{"compound": "tetragonal lead titanium oxide", "space_group": "P4mm, no. 99", "method": "DFT-r2SCAN", "volume [Å³ per atom]": 13.2, "experiment": "volume = 12.63 Å³/atom (diffraction)"}
{"compound": "molybdenum(II) iodide (MoI₂)", "space_group": "Cmce, no. 64", "method": "BEEF-vdW", "volume [Å³ per atom]": 39.0, "experiment": "volume = 34.64 Å³/atom (diffraction)"}
{"compound": "weissbergite (thallium antimony disulfide)", "space_group": "P-1, no. 2", "system": "geometry optimized at the r²SCAN+rVV10 level", "method": "TASK", "calculated band gap [eV]": 2.15, "experiment": "band gap = 1.56 eV (300 K, indirect, reflectivity)"}
{"compound": "terbium orthovanadate (TbVO₄)", "space_group": "I4₁/amd, no. 141", "method": "revTPSS", "remark": "4f levels left out", "calculated band gap [eV]": 3.04}
{"compound": "Mn₃Ta₂O₈", "space_group": "I4₁/a, no. 88", "method": "HSEsol", "remark": "in its own antiferromagnetic order", "magnetic moment [μB per atom]": 0.00}
{"compound": "rutile germanium oxide", "system": "based on the r2SCAN crystal structure", "method": "RPA", "remark": "Reuss's bound; only a stand-in for this quantity", "bulk modulus [GPa]": 249, "experiment": "bulk modulus = 257.6 GPa (rutile structure, 298 K, adiabatic)"}
{"compound": "chalcostibite copper antimony disulphide", "method": "vdW-DF-cx", "lattice constant a [Å]": 6.032, "lattice constant b [Å]": 3.778, "lattice constant c [Å]": 14.243, "experiment": "a = 6.016, b = 3.797, c = 14.499 Å (diffraction, on the paper's own axes)"}
{"compound": "tetragonal bismuthyl iodide", "space_group": "P4/nmm, no. 129", "method": "HSE06+D3", "remark": "without LO-TO splitting", "highest zone-center phonon [cm⁻¹]": 462}
{"compound": "argyrodite-type Ag₇AsS₆", "method": "DFT-r2SCAN", "volume [Å³ per atom]": 20.8, "experiment": "volume = 20.52 Å³/atom (diffraction)"}
{"compound": "Na2Be4(B2O5)(BO3)2", "space_group": "P1", "method": "PBE0", "calculated least direct gap [eV]": 7.59}
{"compound": "tetragonal Na3PS4", "space_group": "P-421c", "method": "revPBE+D3", "volume [Å³ per atom]": 19.8, "experiment": "volume = 21.44 Å³/atom (300 K, diffraction)"}
{"compound": "nickel thiophosphate (NiPS₃)", "space_group": "C2/m, no. 12", "method": "vdW-DF3-opt2", "formation energy [eV per atom]": -0.29}
{"compound": "A-type praseodymium sesquioxide", "method": "B3LYP", "lattice constant a [Å]": 3.912, "lattice constant c [Å]": 6.208, "experiment": "a = 3.858, c = 6.012 Å (hexagonal)"}
{"compound": "cobalt monophosphide (CoP)", "space_group": "Pnma, no. 62", "method": "revPBE", "spin moment of Co [μB]": 0.00}
{"compound": "monoclinic silver orthovanadate", "method": "optB86b-vdW", "formation energy [eV per atom]": -1.20}
{"compound": "cubic CaZrO3", "space_group": "Pm-3m", "method": "r2SCAN+rVV10", "volume [Å³ per atom]": 13.8, "experiment": "volume = 12.99 Å³/atom (diffraction)"}